Relaxed structures from a DFT study of K on In's site in InSb (F-43m)

They can include metastable forms and reference structures, such as a clean host or a free molecule. Learned potentials proposed many of the starting structures, and made any amorphous part.

A periodic cell (In26KSb27, charge -2), relaxed in r2SCAN+rVV10:
54
Lattice="9.7811 0 -9.7811 0 9.7811 -9.7811 9.7811 9.7811 0" pbc="T T T"
K 18.655 18.449 -19.302
Sb 11.05 11.131 -18.241
Sb 14.475 14.464 -17.975
Sb 17.022 16.984 -17.012
In 12.956 9.971 -16.455
In 16.306 13.081 -16.282
In 13.083 16.299 -16.3
Sb 11.459 8.225 -14.725
Sb 14.688 11.386 -14.693
Sb 8.191 11.474 -14.713
Sb 11.409 14.658 -14.738
Sb 14.65 18.029 -14.67
Sb 18.042 14.605 -14.626
In 13.093 6.614 -13.056
In 9.804 9.82 -13.076
In 13.088 13.08 -13.097
In 16.357 16.341 -13.142
In 9.813 3.225 -12.961
In 3.285 9.815 -13.016
In 9.992 16.418 -13.03
In 16.454 9.995 -12.948
Sb 14.75 14.71 -11.495
Sb 11.464 4.953 -11.429
Sb 8.171 8.188 -11.443
Sb 14.758 8.226 -11.414
Sb 4.931 11.488 -11.43
Sb 11.444 11.455 -11.438
Sb 8.231 14.78 -11.439
Sb 11.454 18.118 -11.32
Sb 18.194 11.383 -11.181
In 6.633 3.333 -9.887
In 3.38 6.626 -9.917
In 12.832 3.071 -9.79
In 9.81 6.566 -9.793
In 6.558 9.84 -9.797
In 13.078 9.823 -9.784
In 9.82 13.105 -9.791
Sb 8.194 11.47 -8.154
Sb 14.728 11.519 -8.227
Sb 11.521 14.766 -8.249
Sb 8.175 4.961 -8.139
Sb 4.923 8.232 -8.149
Sb 11.449 8.19 -8.147
In 9.874 3.204 -6.67
In 6.532 0.081 -6.569
In 3.317 3.349 -6.557
In 0.091 6.497 -6.517
In 6.598 6.653 -6.502
In 9.837 9.85 -6.504
Sb 4.947 4.978 -4.909
Sb 11.488 11.491 -4.894
Sb 8.227 8.243 -4.823
In 6.586 3.347 -3.274
In 6.34 6.337 -0.008

A periodic cell (In26KSb27), relaxed in r2SCAN+rVV10:
54
Lattice="9.7811 0 -9.7811 0 9.7811 -9.7811 9.7811 9.7811 0" pbc="T T T"
Sb 11.022 11.12 -18.283
Sb 14.482 14.387 -18.006
Sb 17.042 17.568 -17.056
In 12.91 9.968 -16.479
In 16.268 13.007 -16.29
In 9.662 6.471 -15.999
Sb 14.932 17.635 -14.957
Sb 11.411 8.253 -14.699
Sb 14.646 11.338 -14.688
Sb 11.361 14.603 -14.711
Sb 8.242 11.633 -14.541
Sb 17.988 14.378 -14.504
In 13.042 6.613 -13.055
In 13.061 13.038 -13.095
In 9.772 9.797 -13.013
In 16.382 16.141 -12.986
In 16.441 9.979 -12.942
Sb 11.791 18.145 -11.773
Sb 11.428 4.903 -11.457
Sb 5.006 11.489 -11.497
Sb 8.149 8.129 -11.43
Sb 14.684 8.253 -11.427
Sb 11.383 11.491 -11.407
Sb 14.687 14.588 -11.391
Sb 8.223 14.963 -11.297
Sb 18.243 11.12 -11.056
In 3.33 6.66 -9.94
In 16.46 12.979 -9.883
In 9.765 6.473 -9.795
In 6.542 9.804 -9.815
In 12.994 9.797 -9.796
In 9.761 13.127 -9.767
In 15.993 6.47 -9.681
K 9.519 17.986 -9.546
Sb 14.522 11.633 -8.27
Sb 11.399 8.131 -8.184
Sb 4.876 8.237 -8.173
Sb 8.166 11.44 -8.171
Sb 11.286 14.965 -8.229
Sb 8.117 4.908 -8.139
In 9.862 3.197 -6.699
In 3.166 3.543 -6.605
In 12.961 6.371 -6.627
In 6.483 0.595 -6.505
In 6.54 6.645 -6.539
In 9.809 9.799 -6.547
Sb 11.504 11.473 -5.013
Sb 4.901 5.011 -4.917
Sb 8.167 8.239 -4.875
In 3.649 0.139 -3.637
In 9.947 6.677 -3.322
In 6.593 3.551 -3.178
In 0.089 3.002 -3.071
In 3.045 3.016 -0.102

A periodic cell (In26KSb27, charge -1, net moment 1 μB), relaxed in r2SCAN+rVV10:
54
Lattice="9.7811 0 -9.7811 0 9.7811 -9.7811 9.7811 9.7811 0" pbc="T T T"
Sb 11.015 11.113 -18.267
Sb 14.457 14.422 -17.982
Sb 17.044 17.218 -17.063
In 12.928 9.98 -16.459
In 9.875 12.979 -16.455
In 16.282 13.061 -16.277
In 13.028 16.241 -16.331
In 9.78 6.444 -16.118
Sb 14.797 17.884 -14.815
Sb 11.434 8.234 -14.707
Sb 14.67 11.37 -14.679
Sb 11.391 14.63 -14.712
Sb 8.216 11.528 -14.645
Sb 17.998 14.489 -14.524
In 6.575 6.492 -13.051
In 13.081 13.066 -13.075
In 9.955 16.431 -13.065
In 13.058 6.606 -13.045
In 9.789 9.806 -13.039
In 16.447 9.991 -12.927
Sb 11.638 18.146 -11.58
Sb 4.964 11.494 -11.461
Sb 11.438 4.924 -11.427
Sb 8.17 8.164 -11.418
Sb 14.716 8.231 -11.418
Sb 11.425 11.462 -11.417
Sb 14.72 14.665 -11.426
Sb 8.225 14.839 -11.381
Sb 18.214 11.229 -11.062
In 6.662 3.286 -9.863
In 3.343 6.658 -9.912
In 16.044 6.368 -9.761
In 9.802 6.534 -9.77
In 6.549 9.832 -9.804
In 13.055 9.817 -9.776
In 9.794 13.099 -9.78
K 9.244 18.123 -9.568
Sb 4.898 8.247 -8.154
Sb 8.173 11.463 -8.152
Sb 14.643 11.576 -8.232
Sb 11.404 14.856 -8.241
Sb 8.16 4.948 -8.119
Sb 11.436 8.178 -8.147
In 6.563 0.284 -6.596
In 3.249 3.445 -6.573
In 6.57 6.665 -6.513
In 9.826 9.841 -6.513
Sb 4.924 5.005 -4.913
Sb 11.475 11.511 -4.935
Sb 8.198 8.253 -4.84
In 3.47 0.107 -3.458
In 6.585 3.426 -3.253
In 0.027 3.107 -3.081
In 3.037 3.031 -0.048

A periodic cell (In26KSb27, charge -2), relaxed in r2SCAN+rVV10:
54
Lattice="9.7811 0 -9.7811 0 9.7811 -9.7811 9.7811 9.7811 0" pbc="T T T"
K 18.848 18.478 -19.058
Sb 11.088 11.217 -18.235
Sb 14.515 14.509 -18.015
Sb 16.992 16.943 -17.012
In 12.939 9.97 -16.463
In 16.282 13.072 -16.304
In 13.093 16.307 -16.326
Sb 11.435 8.202 -14.756
Sb 14.67 11.385 -14.704
Sb 8.199 11.477 -14.739
Sb 11.422 14.68 -14.744
Sb 14.647 18.02 -14.667
Sb 18.003 14.545 -14.583
In 9.793 9.805 -13.099
In 13.076 13.078 -13.101
In 16.33 16.32 -13.124
In 9.952 16.416 -13.068
In 16.436 9.987 -12.964
In 9.79 3.163 -12.924
Sb 11.438 4.948 -11.456
Sb 8.157 8.186 -11.456
Sb 14.74 8.21 -11.45
Sb 11.435 11.437 -11.457
Sb 4.909 11.478 -11.464
Sb 14.734 14.685 -11.471
Sb 8.23 14.758 -11.478
Sb 11.408 18.106 -11.36
Sb 18.184 11.296 -11.149
In 6.638 3.292 -9.883
In 3.332 6.621 -9.937
In 12.866 3.12 -9.813
In 9.8 6.568 -9.806
In 6.532 9.84 -9.82
In 13.08 9.81 -9.808
In 9.808 13.088 -9.816
Sb 11.493 14.746 -8.252
Sb 8.155 4.967 -8.157
Sb 4.882 8.234 -8.181
Sb 11.445 8.189 -8.165
Sb 8.174 11.463 -8.176
Sb 14.721 11.487 -8.224
In 9.876 3.253 -6.666
In 6.538 0.056 -6.565
In 3.301 3.325 -6.572
In 6.561 6.658 -6.536
In 9.819 9.841 -6.53
In 9.833 16.195 -6.47
Sb 4.933 4.965 -4.937
Sb 8.195 8.24 -4.859
Sb 11.46 11.478 -4.908
In 3.255 0.019 -3.256
In 6.572 3.329 -3.304
In 3.294 6.597 -3.304
In 6.396 6.382 -0.053

A periodic cell (In26KSb27, charge -1, net moment 1 μB), relaxed in r2SCAN+rVV10:
54
Lattice="9.7811 0 -9.7811 0 9.7811 -9.7811 9.7811 9.7811 0" pbc="T T T"
Sb 11.031 11.149 -18.258
Sb 14.475 14.451 -17.998
Sb 17.046 17.218 -17.062
In 12.92 9.97 -16.466
In 16.271 13.053 -16.297
In 9.767 6.407 -16.094
Sb 14.789 17.894 -14.811
Sb 11.422 8.226 -14.716
Sb 14.66 11.367 -14.693
Sb 8.21 11.546 -14.656
Sb 11.393 14.646 -14.73
Sb 17.978 14.455 -14.514
In 13.043 6.596 -13.053
In 9.771 9.806 -13.059
In 13.063 13.061 -13.094
In 16.336 16.257 -13.06
In 16.434 9.978 -12.944
Sb 11.633 18.149 -11.612
Sb 4.957 11.508 -11.466
Sb 11.421 4.91 -11.443
Sb 8.152 8.16 -11.439
Sb 14.701 8.225 -11.434
Sb 11.409 11.458 -11.435
Sb 14.709 14.642 -11.433
Sb 8.234 14.858 -11.399
Sb 18.212 11.172 -11.061
In 6.65 3.241 -9.88
In 3.333 6.656 -9.938
In 16.069 6.398 -9.776
In 9.78 6.523 -9.796
In 6.54 9.831 -9.821
In 13.035 9.809 -9.796
In 9.789 13.106 -9.796
K 9.381 18.118 -9.451
Sb 8.136 4.933 -8.151
Sb 4.883 8.245 -8.176
Sb 11.418 8.164 -8.172
Sb 8.167 11.463 -8.175
Sb 14.626 11.554 -8.237
Sb 11.395 14.858 -8.249
In 9.868 3.224 -6.68
In 6.564 0.283 -6.596
In 3.242 3.442 -6.586
In 13.034 6.476 -6.567
In 6.551 6.652 -6.542
In 9.816 9.834 -6.542
Sb 11.46 11.505 -4.958
Sb 4.914 5.002 -4.923
Sb 8.178 8.25 -4.876
In 3.466 0.131 -3.467
In 6.584 3.439 -3.254
In 9.944 6.667 -3.315
In 0.016 3.067 -3.075
In 3.049 3.059 -0.043

A periodic cell (In63KSb64), relaxed in r2SCAN+rVV10:
128
Lattice="-13.0415 0 13.0415 0 13.0415 13.0415 -13.0415 13.0415 0" pbc="T T T"
In -6.587 3.422 3.234
In -9.848 6.72 3.22
In -3.265 0.548 3.256
In -13.142 9.711 3.539
Sb -4.886 4.966 4.88
Sb -8.147 8.243 4.883
Sb -11.404 11.484 4.872
Sb -14.567 14.865 4.997
In -6.301 0.026 6.303
In -9.715 3.277 6.476
In -6.511 6.602 6.508
In -9.804 9.831 6.524
In -13.053 13.034 6.543
In -6.531 13.052 6.523
In -3.237 3.425 6.582
In -12.946 6.316 6.655
Sb -8.113 4.925 8.115
Sb -11.4 8.141 8.148
Sb -4.886 8.242 8.145
Sb -14.668 11.376 8.148
Sb -17.86 14.677 8.087
Sb -8.181 11.454 8.173
Sb -11.448 14.721 8.157
Sb -14.657 18.082 8.224
In -9.464 0.043 9.474
In -6.468 3.285 9.717
In -9.779 6.502 9.776
In -3.218 6.726 9.848
In -19.512 9.754 9.77
In -13.031 9.757 9.793
In -6.53 9.833 9.796
In -16.274 13.041 9.764
In -9.804 13.107 9.793
In -13.051 16.37 9.798
Sb -21.135 14.698 11.343
Sb -17.864 17.956 11.338
Sb -11.398 4.844 11.396
Sb -14.658 8.124 11.414
Sb -8.149 8.143 11.396
Sb -17.908 11.416 11.389
Sb -11.405 11.419 11.4
Sb -4.878 11.485 11.397
Sb -14.66 14.69 11.398
Sb -8.168 14.723 11.436
Sb -11.429 18.016 11.425
Sb -14.622 21.429 11.5
In -6.661 6.316 12.945
In -22.802 9.924 12.878
In -19.514 6.537 13.023
In -13.037 6.466 13.034
In -16.281 9.785 13.024
In -9.796 9.759 13.025
In -19.556 13.047 13.004
In -6.553 13.038 13.039
In -13.032 13.052 13.03
In -22.974 16.096 13.034
In -16.297 16.318 13.026
In -9.802 16.371 13.047
In -3.545 9.713 13.139
In -13.064 19.654 13.062
K -13.357 24.57 13.348
Sb -24.754 14.4 14.411
Sb -17.927 14.681 14.645
Sb -5.005 14.863 14.559
Sb -21.299 17.761 14.614
Sb -18.09 20.933 14.636
Sb -11.5 21.423 14.625
Sb -14.68 4.872 14.676
Sb -11.416 8.127 14.653
Sb -17.93 8.192 14.667
Sb -14.66 11.425 14.659
Sb -8.15 11.38 14.663
Sb -21.215 11.467 14.65
Sb -11.4 14.69 14.659
Sb -14.653 17.945 14.653
Sb -8.224 18.08 14.652
Sb -15.585 24.032 15.585
In -22.916 13.186 16.166
In -25.954 16.254 16.156
In -22.83 19.493 16.243
In -19.631 22.667 16.229
In -16.278 6.567 16.278
In -13.025 9.785 16.28
In -19.562 9.86 16.271
In -9.767 13.042 16.273
In -16.281 13.078 16.284
In -19.591 16.263 16.293
In -13.024 16.32 16.297
In -16.317 19.496 16.316
Sb -17.704 24.187 17.703
Sb -14.668 8.194 17.931
Sb -11.391 11.417 17.908
Sb -17.919 11.459 17.919
Sb -21.229 14.641 17.921
Sb -14.641 14.682 17.93
Sb -8.087 14.673 17.862
Sb -24.466 17.912 17.896
Sb -17.94 17.862 17.938
Sb -11.333 17.949 17.869
Sb -21.221 21.099 17.919
Sb -14.636 20.934 18.089
In -13.025 6.54 19.517
In -9.77 9.757 19.511
In -22.833 16.304 19.54
In -16.272 9.861 19.565
In -13.004 13.047 19.559
In -16.297 16.261 19.589
In -19.564 19.5 19.558
In -16.236 22.663 19.629
Sb -20.941 24.378 20.942
Sb -11.34 14.69 21.143
Sb -14.652 11.47 21.218
Sb -17.927 14.639 21.224
Sb -21.207 17.907 21.201
Sb -17.924 21.093 21.22
Sb -24.442 21.198 21.169
Sb -14.616 17.762 21.294
In -12.874 9.93 22.802
In -19.545 16.304 22.826
In -16.245 19.489 22.827
In -22.808 19.587 22.807
In -16.171 13.19 22.915
In -13.036 16.1 22.968
Sb -24.191 24.695 24.195
Sb -21.168 21.195 24.443
Sb -17.897 17.905 24.463
Sb -14.407 14.4 24.748
In -16.156 16.249 25.95

A periodic cell (In63KSb64), relaxed in r2SCAN+rVV10:
128
Lattice="-13.0415 0 13.0415 0 13.0415 13.0415 -13.0415 13.0415 0" pbc="T T T"
In -3.258 0.559 3.249
In -6.582 3.423 3.238
In -9.844 6.716 3.225
In -13.148 9.707 3.546
Sb -4.884 4.971 4.881
Sb -8.146 8.241 4.886
Sb -11.402 11.483 4.869
Sb -14.565 14.873 4.994
In -6.299 0.04 6.3
In -9.716 3.279 6.475
In -6.514 6.597 6.511
In -9.807 9.829 6.526
In -13.054 13.034 6.54
In -6.531 13.043 6.525
In -3.241 3.425 6.579
In -12.953 6.317 6.654
Sb -8.118 4.924 8.118
Sb -11.398 8.137 8.146
Sb -4.889 8.24 8.144
Sb -17.855 14.679 8.091
Sb -14.666 11.377 8.151
Sb -8.179 11.448 8.175
Sb -11.444 14.712 8.156
Sb -14.656 18.078 8.221
In -9.469 0.039 9.475
In -6.47 3.285 9.718
In -9.781 6.501 9.78
In -3.224 6.721 9.843
In -19.513 9.762 9.769
In -13.029 9.755 9.791
In -6.53 9.83 9.802
In -16.274 13.04 9.767
In -9.804 13.098 9.794
In -13.05 16.366 9.796
Sb -21.141 14.702 11.342
Sb -17.863 17.955 11.339
Sb -11.397 4.841 11.396
Sb -14.655 8.125 11.413
Sb -8.149 8.138 11.396
Sb -17.91 11.419 11.394
Sb -11.405 11.413 11.401
Sb -4.874 11.484 11.397
Sb -14.658 14.687 11.399
Sb -8.167 14.713 11.434
Sb -11.43 18.013 11.426
Sb -14.63 21.427 11.492
In -22.803 9.926 12.874
In -6.658 6.318 12.95
In -19.512 6.537 13.021
In -13.033 6.465 13.03
In -16.279 9.784 13.021
In -9.793 9.757 13.025
In -13.031 13.049 13.03
In -6.549 13.037 13.043
In -19.562 13.052 13.004
In -22.971 16.102 13.041
In -16.297 16.315 13.025
In -9.8 16.366 13.046
In -3.552 9.708 13.143
In -13.065 19.658 13.062
K -13.382 24.617 13.376
Sb -24.724 14.399 14.437
Sb -17.927 14.678 14.644
Sb -5.002 14.873 14.555
Sb -21.296 17.765 14.621
Sb -18.089 20.932 14.645
Sb -11.493 21.422 14.63
Sb -14.675 4.869 14.674
Sb -11.415 8.126 14.65
Sb -17.927 8.192 14.667
Sb -14.659 11.421 14.659
Sb -8.154 11.381 14.662
Sb -21.214 11.463 14.651
Sb -11.4 14.687 14.657
Sb -14.649 17.938 14.65
Sb -8.223 18.076 14.652
Sb -15.605 24.036 15.601
In -9.784 6.459 16.242
In -22.901 13.179 16.176
In -25.942 16.259 16.154
In -19.633 22.67 16.228
In -16.273 6.563 16.273
In -13.022 9.784 16.278
In -19.562 9.856 16.271
In -9.769 13.041 16.273
In -16.28 13.074 16.282
In -19.589 16.261 16.292
In -13.024 16.315 16.299
In -16.317 19.485 16.315
Sb -17.7 24.177 17.698
Sb -14.668 8.193 17.926
Sb -11.395 11.419 17.91
Sb -17.918 11.455 17.917
Sb -21.222 14.643 17.926
Sb -14.643 14.677 17.929
Sb -8.09 14.677 17.855
Sb -24.458 17.915 17.896
Sb -17.943 17.86 17.94
Sb -11.337 17.95 17.868
Sb -21.219 21.104 17.923
Sb -14.648 20.932 18.086
In -13.022 6.54 19.513
In -9.769 9.764 19.512
In -22.833 16.302 19.541
In -16.273 9.856 19.563
In -13.003 13.051 19.564
In -16.297 16.26 19.587
In -19.563 19.502 19.558
In -16.234 22.667 19.631
Sb -20.931 24.387 20.931
Sb -11.339 14.697 21.145
Sb -14.651 11.462 21.215
Sb -17.931 14.642 21.218
Sb -21.205 17.905 21.201
Sb -17.928 21.1 21.218
Sb -24.442 21.196 21.164
Sb -14.624 17.763 21.292
In -12.87 9.931 22.804
In -19.546 16.301 22.827
In -16.244 19.497 22.823
In -22.807 19.587 22.806
In -16.18 13.181 22.899
In -13.041 16.103 22.968
Sb -24.202 24.708 24.208
Sb -21.164 21.194 24.443
Sb -17.899 17.911 24.454
Sb -14.439 14.4 24.721
In -16.155 16.259 25.941

A periodic cell (In26KSb27), relaxed in r2SCAN+rVV10 with forces of up to 0.10 eV/Å left:
54
Lattice="9.7811 0 -9.7811 0 9.7811 -9.7811 9.7811 9.7811 0" pbc="T T T"
Sb 11.05 11.085 -18.289
Sb 14.543 14.501 -17.989
Sb 17.144 17.627 -17.152
In 12.919 10.003 -16.424
In 16.284 13.07 -16.282
In 13.002 16.182 -16.345
In 9.687 6.587 -16.065
Sb 11.351 14.496 -14.811
Sb 11.43 8.279 -14.659
Sb 14.67 11.401 -14.675
Sb 14.652 17.768 -14.652
Sb 8.184 11.574 -14.534
Sb 17.988 14.507 -14.547
In 13.058 13.07 -13.065
In 13.03 6.611 -13.025
In 9.765 9.808 -12.982
In 16.345 16.184 -12.999
In 16.421 10.006 -12.916
In 9.757 3.112 -12.844
Sb 12.229 17.593 -12.236
Sb 11.432 4.899 -11.425
Sb 8.15 8.121 -11.41
Sb 14.663 8.275 -11.425
Sb 11.389 11.496 -11.392
Sb 5.035 11.589 -11.354
Sb 14.805 14.494 -11.359
Sb 8.239 14.975 -11.326
Sb 18.288 11.096 -11.059
In 3.509 6.574 -9.874
In 6.723 3.102 -9.798
In 9.785 6.487 -9.776
In 6.585 9.808 -9.787
In 12.987 9.809 -9.767
In 9.788 13.16 -9.774
K 9.787 17.936 -9.804
In 12.84 3.1 -9.75
In 16.071 6.57 -9.694
Sb 8.179 11.495 -8.163
Sb 14.53 11.589 -8.197
Sb 11.325 14.997 -8.24
Sb 8.134 4.9 -8.129
Sb 11.414 8.128 -8.146
Sb 4.903 8.278 -8.13
In 9.796 3.092 -6.719
In 3.173 3.558 -6.609
In 9.802 9.809 -6.564
In 6.537 6.612 -6.527
In 6.39 0.452 -6.404
Sb 11.369 11.594 -5.024
Sb 4.889 5.008 -4.89
Sb 8.136 8.277 -4.892
In 9.871 6.564 -3.5
In 3.357 0.477 -3.344
In 6.604 3.545 -3.178

A periodic cell (In63KSb64), relaxed in r2SCAN+rVV10:
128
Lattice="-13.0415 0 13.0415 0 13.0415 13.0415 -13.0415 13.0415 0" pbc="T T T"
In -6.42 6.389 0.032
In -9.809 6.654 3.229
In -6.565 3.309 3.291
In -3.374 0.345 3.368
In -13.101 9.77 3.418
Sb -4.896 4.929 4.891
Sb -8.147 8.211 4.894
Sb -11.395 11.469 4.882
Sb -14.608 14.795 4.96
In -0.039 6.382 6.415
In -9.751 3.319 6.476
In -6.522 6.563 6.52
In -16.274 9.756 6.517
In -9.811 9.807 6.526
In -13.063 13.028 6.535
In -6.521 13 6.519
In -9.776 16.277 6.502
In -3.302 3.304 6.56
In -13.017 6.403 6.613
Sb -4.896 8.211 8.145
Sb -17.981 14.641 8.116
Sb -8.149 4.932 8.151
Sb -11.421 8.145 8.154
Sb -14.686 11.407 8.167
Sb -8.177 11.418 8.17
Sb -11.431 14.687 8.151
Sb -14.712 17.966 8.193
In -9.696 0.384 9.697
In -6.473 3.321 9.754
In -9.804 6.525 9.803
In -3.229 6.656 9.807
In -19.56 9.745 9.813
In -13.054 9.767 9.791
In -6.531 9.81 9.805
In -16.317 13.073 9.768
In -9.799 13.072 9.793
In -13.051 16.325 9.787
In -6.502 16.276 9.773
Sb -11.407 4.846 11.408
Sb -14.664 8.123 11.42
Sb -8.157 8.147 11.42
Sb -17.915 11.404 11.399
Sb -11.412 11.404 11.407
Sb -4.888 11.47 11.391
Sb -14.669 14.677 11.414
Sb -8.156 14.687 11.426
Sb -17.882 17.982 11.386
Sb -11.422 17.962 11.416
Sb -14.627 21.347 11.45
Sb -21.116 14.811 11.491
In -6.621 6.399 13.013
In -13.042 6.459 13.04
In -22.648 9.758 12.982
In -16.29 9.766 13.032
In -19.545 13.026 13.022
In -13.043 13.028 13.04
In -16.29 16.327 13.035
In -9.794 16.325 13.045
In -13.044 19.616 13.037
K -13.009 24.555 13.008
In -9.796 9.768 13.051
In -3.429 9.767 13.099
In -6.542 13.029 13.058
In -22.977 16.205 13.154
Sb -24.724 14.388 14.399
Sb -4.964 14.795 14.601
Sb -11.454 21.339 14.625
Sb -14.674 4.844 14.675
Sb -17.928 8.142 14.663
Sb -11.421 8.122 14.661
Sb -14.675 11.405 14.672
Sb -8.171 11.407 14.684
Sb -21.199 11.469 14.69
Sb -17.929 14.688 14.65
Sb -11.415 14.676 14.668
Sb -21.273 17.858 14.69
Sb -14.664 17.966 14.665
Sb -8.2 17.971 14.701
Sb -18.037 21.059 14.651
Sb -15.246 24.191 15.241
In -25.981 16.195 16.149
In -22.922 13.194 16.203
In -16.281 6.52 16.28
In -19.553 9.808 16.274
In -13.034 9.766 16.286
In -6.519 9.754 16.268
In -16.287 13.075 16.286
In -9.769 13.074 16.316
In -19.578 16.279 16.305
In -13.034 16.328 16.29
In -22.813 19.577 16.316
In -16.313 19.563 16.314
Sb -24.439 17.849 17.847
Sb -14.663 8.143 17.925
Sb -17.908 11.419 17.907
Sb -11.399 11.402 17.912
Sb -21.194 14.63 17.928
Sb -14.652 14.69 17.928
Sb -17.928 17.898 17.928
Sb -11.384 17.979 17.884
Sb -21.17 21.194 17.949
Sb -17.887 24.413 17.882
Sb -8.115 14.645 17.976
Sb -14.651 21.067 18.034
In -13.023 13.026 19.54
In -9.818 9.74 19.558
In -16.276 9.806 19.552
In -16.307 16.278 19.581
In -19.562 19.515 19.561
In -19.588 25.948 19.583
Sb -11.49 14.807 21.115
Sb -24.478 21.039 21.075
Sb -14.691 11.47 21.196
Sb -17.927 14.625 21.195
Sb -21.195 17.897 21.194
Sb -17.951 21.194 21.169
Sb -14.687 17.86 21.27
Sb -21.296 24.392 21.291
In -12.98 9.756 22.635
In -22.811 19.558 22.81
In -16.317 19.574 22.811
In -16.201 13.193 22.925
In -13.152 16.207 22.973
Sb -23.823 24.142 23.818
Sb -17.85 17.849 24.439
Sb -21.081 21.049 24.474
Sb -14.395 14.392 24.724
In -16.149 16.196 25.98

A periodic cell (In26KSb27), relaxed in r2SCAN+rVV10:
54
Lattice="9.7811 0 -9.7811 0 9.7811 -9.7811 9.7811 9.7811 0" pbc="T T T"
In 12.939 12.853 -19.468
In 16.395 16.262 -19.386
Sb 11.038 11.138 -18.284
Sb 14.545 14.652 -17.983
Sb 18.119 17.552 -17.531
In 12.748 9.734 -16.537
In 9.89 12.896 -16.404
In 16.124 12.977 -16.383
In 6.671 9.63 -16.214
Sb 14.345 11.373 -14.885
Sb 11.305 14.678 -14.715
Sb 14.614 17.924 -14.673
Sb 11.461 8.074 -14.574
Sb 8.216 11.405 -14.648
Sb 17.657 14.361 -14.395
In 12.95 13.06 -13.088
In 9.785 9.731 -13.007
In 6.612 13.039 -12.995
In 16.143 16.328 -12.953
In 9.88 16.383 -12.953
In 3.257 9.67 -12.916
Sb 17.453 12.3 -12.315
Sb 8.109 8.127 -11.4
Sb 4.893 11.427 -11.418
Sb 11.41 11.396 -11.394
Sb 8.199 14.707 -11.369
Sb 14.369 14.807 -11.367
Sb 11.593 5.009 -11.306
Sb 14.883 8.248 -11.339
Sb 11.15 18.227 -11.253
K 18.039 9.915 -10.157
In 6.459 3.581 -9.866
In 9.793 6.572 -9.763
In 6.46 9.76 -9.775
In 13.121 9.84 -9.778
In 12.753 16.476 -9.753
In 9.774 13.022 -9.748
Sb 4.83 8.118 -8.151
Sb 11.449 8.217 -8.162
Sb 14.971 11.343 -8.236
Sb 8.1 11.401 -8.152
Sb 8.221 4.909 -8.116
Sb 11.481 14.536 -8.067
In 3.534 3.19 -6.581
In 12.983 6.506 -6.511
In 6.556 6.564 -6.529
In 9.784 9.832 -6.525
In 0.15 6.148 -6.167
Sb 11.636 11.326 -4.985
Sb 5.003 4.888 -4.867
Sb 8.19 8.181 -4.88
In 6.378 9.892 -3.568
In 0.506 3.279 -3.267
In 3.482 6.589 -3.191

A periodic cell (In63KSb64), relaxed in r2SCAN+rVV10:
128
Lattice="-13.0415 0 13.0415 0 13.0415 13.0415 -13.0415 13.0415 0" pbc="T T T"
In -9.988 13.054 3.112
In -6.337 3.234 3.208
In -6.564 9.783 3.248
In -9.78 6.476 3.327
In -16.172 12.881 3.291
In -13.024 9.487 3.543
Sb -4.81 4.894 4.904
Sb -8.131 8.115 4.926
Sb -11.406 11.348 4.928
Sb -14.632 14.657 4.88
In -6.744 12.955 6.388
In -9.621 3.227 6.481
In -6.453 6.517 6.533
In -0.033 6.523 6.501
In -9.786 9.722 6.548
In -13.044 12.999 6.523
In -16.242 16.275 6.529
In -9.846 16.295 6.489
In -19.545 13.018 6.573
In -12.959 6.324 6.709
Sb -8.076 4.884 8.164
Sb -11.404 8.092 8.237
Sb -4.812 8.149 8.155
Sb -8.157 11.334 8.209
Sb -14.673 11.383 8.17
Sb -11.412 14.637 8.156
Sb -17.902 14.665 8.163
Sb -14.642 17.919 8.175
In -12.53 3.231 9.804
In -9.635 6.56 9.814
In -13.06 9.759 9.815
In -6.356 9.833 9.808
In -16.304 13.015 9.802
In -9.778 13.021 9.792
In -19.536 16.265 9.818
In -13.013 16.275 9.802
In -6.599 16.309 9.767
In -16.242 19.57 9.82
In -9.838 19.574 9.765
Sb -14.713 8.136 11.423
Sb -8.024 8.21 11.431
Sb -17.959 11.405 11.43
Sb -11.411 11.395 11.427
Sb -8.145 14.646 11.434
Sb -21.222 14.664 11.415
Sb -14.671 14.656 11.424
Sb -17.906 17.922 11.418
Sb -11.41 17.927 11.435
Sb -14.632 21.218 11.442
Sb -11.236 4.978 11.522
Sb -4.692 11.48 11.453
K -1.439 13.306 12.616
In -16.382 3.543 12.954
In -13.051 6.539 13.042
In -9.723 9.801 13.039
In -6.423 13.069 13.028
In -9.966 22.94 13.014
In -16.335 9.779 13.057
In -19.622 13.019 13.051
In -13.052 13.022 13.057
In -16.311 16.273 13.063
In -9.778 16.293 13.054
In -19.565 19.496 13.06
In -13.039 19.557 13.081
In -6.736 19.68 13.128
In -22.893 16.141 13.175
In -16.178 22.809 13.222
Sb -24.745 14.433 14.401
Sb -11.377 8.168 14.641
Sb -4.665 14.637 14.601
Sb -14.616 4.883 14.695
Sb -17.968 8.148 14.679
Sb -21.264 11.396 14.677
Sb -14.685 11.394 14.688
Sb -8.081 11.435 14.657
Sb -17.968 14.645 14.669
Sb -11.41 14.656 14.681
Sb -21.235 17.883 14.662
Sb -14.674 17.91 14.689
Sb -11.394 21.141 14.737
Sb -17.949 21.159 14.683
Sb -8.151 17.863 14.75
Sb -14.445 24.227 14.925
In -25.966 16.177 16.219
In -16.276 6.539 16.279
In -9.797 6.5 16.287
In -12.986 9.802 16.288
In -16.341 13.021 16.299
In -9.727 13.053 16.288
In -19.629 16.247 16.298
In -13.062 16.265 16.313
In -16.325 19.524 16.309
In -19.552 22.805 16.316
Sb -21.369 14.628 17.827
Sb -14.659 8.19 17.9
Sb -17.977 11.399 17.93
Sb -11.385 11.457 17.924
Sb -14.718 14.659 17.94
Sb -8.013 14.655 17.869
Sb -24.506 17.933 17.894
Sb -18.026 17.928 17.899
Sb -21.232 21.2 17.912
Sb -11.403 17.83 17.991
Sb -17.933 24.429 17.96
Sb -14.725 20.925 18.18
In -16.281 9.815 19.547
In -16.46 16.241 19.497
In -9.802 9.784 19.563
In -13.057 13.061 19.558
In -19.629 19.558 19.556
In -16.318 22.795 19.597
Sb -18.204 14.647 21.021
Sb -11.214 14.556 21.112
Sb -14.622 11.399 21.21
Sb -21.266 17.929 21.173
Sb -24.499 21.21 21.173
Sb -18.007 21.196 21.193
Sb -21.2 24.426 21.21
Sb -14.905 17.679 21.426
In -16.415 13.126 22.529
In -16.448 19.6 22.889
In -19.602 22.801 22.867
In -25.956 22.885 22.929
In -22.838 25.924 22.944
Sb -15.158 15.603 23.507
Sb -18.193 18.077 24.484
Sb -21.352 21.271 24.477
Sb -24.685 24.698 24.645
